Se substituting for V in zircon-type ScVO4 (I41/amd) (1 in 6) was studied in hybrid DFT (HSE06) (remark: doubtful: it includes the strain energy of another functional's geometry), where its substitution energy equals 8.5 eV.
Rh2AgAuP4O16 (C2/m) was studied in MACE-MPA-0 (machine-learned potential), where its energy of formation equals -1.6 eV/atom.
The (110) surface of In3Se4 (C2/m) (11.4 Å film) was studied in r2SCAN-L, where its work function equals 4.5 eV.
elpasolite-type K2LiFeF6 was studied in r2SCAN-L, where its largest spin moment on one atom equals 4.133 μB.
A rhodium atom occupying a tin lattice site (Rh_Sn) in stannite Cu2HgSnTe4 (1-in-4 replacement) was studied in MACE-MPA-0 (machine-learned potential), where its substitution energy equals 0.8 eV.
Within TASK, a bismuth atom occupying a tungsten lattice site (Bi_W) (site 2 of 2) in γ-WO3 (1-in-8 replacement) is found to have a computed widest gap near the Fermi level of 2.012 eV and a computed gap between filled and empty levels of 0.000 eV. In the lab, undoped WO3 (P21/c) shows a band gap of 2.7 eV (indirect).
A neutral vacant silver site (Va_Ag) (site 1 of 2) in Ag3BiSe4 (Pmn2_1) (supercell size: 32 atoms) was studied in BEEF-vdW (remark: doubtful: the cells may differ in a second way, such as a distortion that only some of them made, so their differences needn't come from the stated change), where its density of states within about 0.4 eV of the Fermi level equals 0.627 states/eV per atom.
Within DFT (PBEsol), Ga4AlAs3Sb2 (11-20) (R3m) (8.3 Å thick) is found to have an ionization energy of 4.8 eV.
Within RS-DDH, hexagonal SrAl2O4 (P6_3) is found to have a computed widest gap near the Fermi level of 7.513 eV and a computed gap between filled and empty levels of 7.513 eV. As measured, SrAl2O4 (P21) has an optical gap of 6.5 eV (onset of fundamental absorption in VUV spectra).
Ag substituting for Ni in SrNi2Ge (P63/mmc) (1 in 16) was studied in DFT (LDA) (remark: doubtful: it includes the strain energy of another functional's geometry), where its substitution energy equals 0.8 eV.
Within PET-MAD-S 1.6 (machine-learned potential), a neutral boron interstitial (B_i) in V15Ru (Pm-3m) (32-site supercell, μ_Ru at the Ru-rich limit) is found to have a defect formation energy of 0.1 eV.
Within DFT (PBEsol), a cadmium atom occupying a palladium lattice site (Cd_Pd) in Hf2PdCu2 (P4/mbm) (1-in-6 replacement) is found to have a substitution energy of 0.9 eV.
Cr3Mo3Ge2 (R32) was studied in DFT (r2SCAN), where its density equals 9.070 g/cm³, its mean distance to the nearest neighbour equals 2.436 Å, its lattice constant a equals 6.739 Å, its lattice constant c equals 8.228 Å, its mean distance from Cr to its 14 nearest neighbours equals 2.763 Å and its mean distance from Mo to its 14 nearest neighbours equals 2.770 Å.
La5Ta2O12 (C2/m) was studied in MACE-MPA-0 (machine-learned potential), where its bulk modulus equals 122 GPa.
Na4LiI5 (100) (Immm) (8.9 Å thick) was studied in HSE12, where its electron affinity equals 2.0 eV.
Au substituting for Ni in Zr5NiSb3 (P63/mcm) (1 in 4) was studied in DFT (PBEsol), where its substitution energy equals -0.2 eV.